First-principles data

CdHg2STe2 (P3m1) | MACE-MPA-0 (machine-learned potential) | mean atomic volume: 33.7 Å³/atom
Ni3Hg2Ga (P4/mmm), -0.75% uniaxial strain along [110] | PBE | mean atomic volume: 14.7 Å³/atom
AuAlO2 (R-3m, #166) | PBEsol | mean atomic volume: 11.1 Å³/atom
SnSSe (C2, #5), I212121 configuration | MACE-MPA-0 (machine-learned potential) | mean atomic volume: 31.0 Å³/atom
HfWO5 (I4mm, #107) | r2SCAN | mean atomic volume: 19.2 Å³/atom
Sr2TiVO6 (P4/mmm) | PBE | mean atomic volume: 11.9 Å³/atom
ordered WS1.5Se0.5 (P3m1, #156), external pressure of 1.5 GPa | LDA | mean atomic volume: 17.2 Å³/atom
Ge3Ga2Te6 (R3m, #160), +2% (0001) biaxial strain | vdW-DF-cx | mean atomic volume: 28.1 Å³/atom
C3Si5 (P3m1, #156) | PBE | mean atomic volume: 12.4 Å³/atom
NaFeSn2O6 (C2/c, #15), magnetic ordering: ferromagnetic | r2SCAN | mean atomic volume: 13.8 Å³/atom
TiWO5 (Pmn2_1, #31), -1.2% (001) biaxial strain | PET-OMAD-S (machine-learned potential) | mean atomic volume: 12.9 Å³/atom
SnSi5C6 (Cm), -3.6% biaxial strain in the (001) plane | GFN1-xTB (tight binding) | mean atomic volume: 11.1 Å³/atom
AuInO2 (P63/mmc) | PBEsol | mean atomic volume: 14.7 Å³/atom
monoclinic AlNbO4, ε_[100] = +0.5%, uniaxial | PBE | mean atomic volume: 12.1 Å³/atom
rock-salt TiN (Fm-3m), +3% biaxial strain in the (110) plane | PBE | mean atomic volume: 10.0 Å³/atom [expt.: unstrained TiN (Fm-3m): volume = 9.51 Å³/atom (diffraction)]
GaBP2 (R3m, #160), +2% (0001) biaxial strain | PBE | mean atomic volume: 16.6 Å³/atom